compound, symmetry, system, measured, method, cell volume per atom [Å^3/atom]
Rb, Im-3m, +1.6% biaxial strain in the (111) plane, "unstrained Rb (Im-3m): volume 88.23 Å³/atom (77 K, diffraction)", DFT (r2SCAN), 97
TiSiC2, "P3m1, No. 156", -1% uniaxial strain along [0001], -, DFT (PBEsol), 11
WRu2In, Fm-3m, -, -, PET-MAD-S 1.6 (machine-learned potential), 16
ordered Ga0.5Al0.5As, "R-3m, No. 166", -, -, DFT (PBEsol), 19
Ba3SrN2Br2, "Pm, No. 6", -, -, DFT-LDA, 26
BaPb2P2, "P-3m1, No. 164", -, -, DFT (r2SCAN), 31
FeAs2, Pnnm, at 10 GPa, FeAs2 (Pnnm) at ambient pressure: volume 15.23 Å³/atom (diffraction), LAK, 15
Ba2NH, R-3m, +0.5% biaxial strain in the (0001) plane, "unstrained Ba2NH (R-3m): volume 23.97 Å³/atom (293 K, diffraction)", PET-OMat-S (machine-learned potential), 25
zinc-blende boron arsenide, -, -2.4% biaxial strain in the (001) plane, unstrained BAs (F-43m): volume 13.63 Å³/atom (diffraction), PBE+D3, 13
body-centered cubic elemental silver, -, -, "Ag (Fm-3m): volume 17.05 Å³/atom (293 K, diffraction)", PBE+D3(BJ), 17
niobium metal, -, -, volume 17.98 Å³/atom (diffraction), DFT (PBE), 18
Li2O, Fm-3m, -, volume 8.19 Å³/atom (diffraction), PET-OMAD-S (machine-learned potential), 8
indium(III) phosphide, -, +1.2% uniaxial strain along [110], unstrained InP (F-43m): volume 25.27 Å³/atom (diffraction), PET-MAD-S 1.6 (machine-learned potential), 26
RbLaS2, R-3m, -, "volume 30.54 Å³/atom (293 K, diffraction)", DFT (PBEsol), 30
zinc-blende AlAs, F-43m, -, volume 22.67 Å³/atom (diffraction), DFT (PBE), 24
CrB-type CaSi, Cmcm, -, volume 24.22 Å³/atom (diffraction), DFT (PBEsol), 23
TaWNbRu, "F-43m, No. 216", -, -, MACE-MPA-0 (machine-learned potential), 16
Pd2CuIn, "P-6m2, No. 187", -, -, PET-OMAD-S (machine-learned potential), 16
CsK2Bi, Fm-3m, -, -, WC, 41
titanium aluminide, "P-3m1, No. 164", 4 + 4 superlattice, -, PET-OMat-S (machine-learned potential), 17
L21 HfCu2Al, -, -, -, DFT-LDA, 14
LiAlSi, "F-43m, No. 216", -, volume 17.38 Å³/atom (diffraction), DFT (r2SCAN), 17
B3 aluminium phosphide, -, +1% uniaxial strain along [001], -, GFN1-xTB (tight binding), 22
Sr2ZnAs2, "I4/mmm, No. 139", -, -, PET-MAD-S 1.6 (machine-learned potential), 32
MoWN2, P-6m2, -, -, DFT (PBEsol), 10
ruthenium oxide, "P42/mnm, No. 136", +0.75% uniaxial strain along [110], unstrained RuO2 (P42/mnm): volume 10.46 Å³/atom (diffraction), DFT (PBE), 11
Zn2SeS, P-4m2, -, -, DFT (PBE), 22
D022 niobium trialuminide, -, -, -, DFT-LDA, 15
MgZnSSe, "P3m1, No. 156", -1.5% biaxial strain in the (0001) plane, -, PET-OMat-S (machine-learned potential), 23
half-Heusler LiZnAs, F-43m, -, -, DFT-LDA, 16
Heusler LuCu2In, -, -, volume 17.24 Å³/atom (diffraction), PET-OMAD-S (machine-learned potential), 17
Ba2AsCl, "R-3m, No. 166", -, -, PET-OMAD-S (machine-learned potential), 35